1. a-InGaZnO (In:Ga:Zn = 1:3:6), O atom (neighbours Ga at 1.78 Å (which has 3 O), Ga at 1.79 Å (4 O), Zn at 2.25 Å (5 O); 2.64 Å from the defect) at an O vacancy (charge +1; the missing O was bonded to 1 Ga and 3 Zn; nearest metals Ga at 1.8 Å, Zn at 1.9 Å, Zn at 2.1 Å, Zn at 2.6 Å and Zn at 3.3 Å): LAK on r2SCAN geometries (remark: a learned potential made the glass; this form is never the stable one in HSE06) s-channel spin population in the atom's projector augmented-wave sphere 0.006 electrons, p-projected spin density integrated over the atomic PAW sphere 0.059 electrons
2. 2H-tungsten(IV) sulfide, tungsten-site cerium (Ce_W), using elemental reference phases for the atomic chemical potentials: DFT-HSE06 (remark: not converged with the cell's size; a lower state may be missing; a hybrid suits this metal reservoir poorly; not checked against measurements) E_form at the VBM (q = 0) 0.56 eV
3. 0.50 ML O/Mo(110) in the (2×1) phase (3-fold hollow sites), inhibitor layer of butanethiol (bound by BuSH → C4H9S* + ½ H2), in-plane cell area 1.82 nm²: optB88-vdW//r2SCAN+rVV10 (remark: r2SCAN+rVV10 missed its lab check on layers' densities and losses) saturation coverage, until sites run out or further molecules gain over 1.3 eV less than the first 5.0 molecules per nm²
4. (101) face of alpha-cristobalite SiO2 carrying 4.9 hydroxyls per square nanometre as single silanols, O atom (in C2F3O2; bonded to C; accepting an H bond from O) of the adsorbed product of the step OH* + CF3COOH → O2CCF3* + H2O, 0.61 nm⁻² coverage: r2SCAN ΔSCF on r2SCAN+rVV10 geometries (remark: its lab check passed, but had no case like this; the product may have lower forms) O 1s binding energy (referenced to the vacuum level of the adsorbate-free surface, calibrated to one measured line) 538.63 eV, oxygen 1s core-electron binding energy shift (ΔCEBE) from the same level in the substrate 0.66 eV, initial-state contribution to the O 1s core-level shift relative to the substrate peak 0.52 eV, core-hole screening contribution to the O 1s BE shift relative to the substrate signal 0.14 eV
5. SrTiO3 (amorphous), reaction Sr-O + H2O → Sr-OH + H-O of one molecule with one Sr-O bond, at one 2.65 Å bond picked as typical, with the attacked Sr bonded to 7 O, and the leaving O to 1 Ti and 3 Sr at angles of 101°, 116° and 125° to the bond, in the product: r2SCAN+rVV10 (remark: a learned potential made the glass; other bonds change too) partial charge of the attacked strontium from Bader analysis 1.65 e, net atomic charge of the leaving O from Bader analysis -1.35 e, Bader charge of the oxygen from the molecule -1.35 e, Bader charge q(H) of the transferred atom 0.56 e
6. IrSi (Pnma), (111) surface, outer planes as cut: Ir/Si/Ir/Si2 at depths of 0.0/0.8/1.1/1.2 Å, axes: 5.6 × 3.3 × 6.3 Å: optB88-vdW//rev-vdW-DF2 (remark: not checked against measurements) work function Φ 5.05 eV; vs observed: IrSi (Pnma): work function 5.08 eV (photoemission in UHV)
7. amorphous In-Ga oxide (In:Ga = 3:1), O vacancy (charge +1; the missing O was bonded to 2 In and 1 Ga; nearest metals Ga at 1.8 Å, In at 2.5 Å, In at 2.6 Å, Ga at 2.9 Å and In at 3.6 Å): DFT-r2SCAN (remark: not checked against measurements; a learned potential made the glass; it may ionize in a larger cell; this form is never the stable one in HSE06) rms width of the whole ESR spectrum from In, Ga and H hyperfine coupling 90.2 mT, standard deviation of the full EPR spectrum due to In, Ga and H hyperfine splittings excluding the largest-contributing nucleus 19.9 mT, spin delocalization (participation ratio, fraction of the ~180-atom cell) 0.032
8. gaseous IrO2Br, name: bromodioxoiridium: ωB97X-D3(BJ) harmonic wavenumber of normal mode 1 of 6 in order of increasing frequency 157 1/cm, harmonic wavenumber of normal mode 2 of 6 in order of increasing frequency 216 1/cm, harmonic wavenumber of normal mode 3 of 6 in order of increasing frequency 261 1/cm, harmonic wavenumber of normal mode 4 of 6 in order of increasing frequency 314 1/cm, harmonic wavenumber of normal mode 5 of 6 in order of increasing frequency 1045 1/cm, harmonic wavenumber of normal mode 6 of 6 in order of increasing frequency 1102 1/cm
9. gas-phase dissociative electron attachment e⁻ + SiH3CH2SiH2Me → SiH2Me⁻ + CH2SiH3, parent molecule: 1,3-disilabutane: B2GP-PLYP-D3(BJ)//ωB97X-D3(BJ) (remark: not checked against measurements) thermochemical threshold at 0 K 2.75 eV
10. S at the Σ13 (510)[001] symmetric tilt grain boundary in fcc Cu, one solute atom per 0.98 nm²: DFT-r2SCAN (remark: not checked against measurements) surface segregation energy from a substitutional site in bulk Cu, solute left at its as-cleaved site (negative if bound) -2.71 eV
11. gaseous Co(OMe)2, name: dimethoxocobalt: CCSD(T)//ωB97X-D3(BJ) (remark: not checked against measurements; spin-contaminated) vertical electron affinity (VEA) 0.92 eV, EA_adiab 1.18 eV, anion VDE 1.67 eV
12. indium zinc oxide (amorphous, 1 In per 3 Zn), Zn atom (bonded to 5 O; 3.99 Å from the defect) at interstitial H (charge -1; as H on metal; nearest metals Zn at 1.8 Å, Zn at 1.9 Å, In at 2.1 Å, Zn at 2.9 Å and Zn at 3.0 Å): DFT-r2SCAN (remark: not checked against measurements; a learned potential made the glass; usually not the lowest form at this charge; without the cell's charged background, about 0.2 eV higher per unit of positive charge; with the core hole its sign may differ) Zn 1s binding energy shift in the initial-state approximation, relative to the Zn mean in the pristine film -0.01 eV, Zn 1s BE shift (initial state only, same atom, defective minus pristine) 0.06 eV
13. hydroxylated m-HfO2(-111) with terminal and bridging OH coverages of 2.3 and 2.3 nm⁻², O atom (bonded to H and C, and to Hf of the surface; donating an H bond to O) of intact adsorbed EtOH, 0.76 nm⁻² coverage: PBEsol ΔSCF on r2SCAN+rVV10 geometries (remark: its lab check passed, but had no case like this) O 1s binding energy (referenced to the vacuum level of the adsorbate-free surface, calibrated to one measured line) 537.83 eV, oxygen 1s core-electron binding energy shift (ΔCEBE) from the same level in the substrate 2.48 eV
14. gas-phase reaction WO2Br → WOBr + O: a collision-limit estimate on r2SCAN-D4//PBE0-D3(BJ) with Lindemann falloff (remark: not checked against measurements) log k upper limit (base 10, k in s⁻¹) at 300 °C and 100 Pa N2 -49.2
15. a-InGaZnO4 at a low density of 5.53 g/cm³, O atom (bonded to 1 In and 3 Zn; 3.86 Å from the defect) at an O vacancy holding two H (charge 0; as two H on metals; the missing O was bonded to 2 In, 1 Ga and 1 Zn; nearest metals Ga at 1.7 Å, Zn at 2.1 Å, In at 2.5 Å, In at 2.8 Å and Ga at 2.9 Å): LAK on r2SCAN geometries (remark: such values missed their lab check; a learned potential made the glass) ¹⁷O quadrupole coupling C_Q (eQV_zz/h) 2.09 MHz
16. Mo(CO)5 adsorbed on the (110) facet of tetragonal-phase MoSi2 terminated by molybdenum and silicon: rev-vdW-DF2 (remark: a pose with a barely broken bond is lower; some starts fell apart, so it may be short-lived) shortest adsorbate-to-substrate Mo–Si bond distance 2.48 angstrom, shortest molybdenum-molybdenum bond from adsorbate to surface 3.04 angstrom, shortest adsorbate-to-substrate C–Mo bond distance 2.03 angstrom, shortest adsorbate-to-substrate O–Mo bond distance 2.13 angstrom, shortest adsorbate-to-substrate C–Si bond distance 1.98 angstrom, d_max(Mo-C) within the adsorbate 2.67 angstrom